DFT results

HSE06 run on NbAg3O4 (I-42m) finished: calculated lowest direct bandgap = 2.081 eV, directionally averaged hole effective mass (harmonic mean) = 1.683 m₀
HISS run on Mo2C (Pbcn), +0.5% biaxial strain in the (100) plane finished: calculated band-gap energy = 0.00 eV; vs measured: unstrained Mo2C (Pbcn): band gap 0 eV (a metal, no gap)
r²SCAN run on SnSr4BaS6 (C2/m) finished: formation energy = -2.09 eV/atom
MACE-MPA-0 (machine-learned potential) run on MnHg2PN4 (Fmm2) (remark: doubtful: it relaxed to a cell whose proportions differ from the given one's by over 8%) finished: average volume per atom = 13.3 Å³ per atom
r²SCAN run on In3NiAg12 (P4/mmm), uniaxial strain ∥ [001]: -2.4% finished: calculated band-gap energy = 0.00 eV
PBEsol+U run on SnNiNa2O4 (P2/m), spin spiral with a rotation angle of 120° finished: largest single-site spin moment (m_max) = 1.677 μB, total energy relative to the ferromagnetically initialised calculation = -3.316 meV per Ni atom
WC run on Ca4AsS2Cl (I4/mmm) finished: average volume per atom = 23.7 Å³ per atom
WC run on InCd3 (Pm-3m), +0.8% equibiaxial strain in (001) (remark: without LO-TO splitting) finished: maximum zone-center phonon frequency (no LO-TO splitting) = 133 cm-1
rVV10 run on C17H22B10 (P-1), under 0.5 GPa finished: theoretical density = 1.302 g/cc, average nearest-neighbor distance = 1.171 Å, minimum distance from B to its nearest neighbors = 1.180 Å, maximum distance from B to its first-shell neighbors = 1.190 Å
EAM (force field) run on Al5CoWTi3 (P4mm) (remark: doubtful: it relaxed to a cell whose proportions differ from the given one's by over 8%) finished: average volume per atom = 16.7 Å³ per atom
PBEsol run on Co6RhMo (P4/mmm) (remark: doubtful) finished: net spin moment = 0.74 μB/atom
rev-vdW-DF2 run on Ge5Se2I6 (C2/m) finished: directionally averaged hole effective mass (harmonic mean) = 0.874 m₀